Mg2LaAg (space group F-43m) was studied in rev-vdW-DF2, where its heat of formation equals -0.2 eV atom⁻¹.
Within PET-OMAD-S (machine-learned potential), cubic magnesium silicide (-1.2% uniaxial strain parallel to [001]) is found to have an atomic volume of 21 A^3/atom. Experiment gives unstrained Mg2Si (Fm-3m) a volume of 21.34 Å³/atom (diffraction).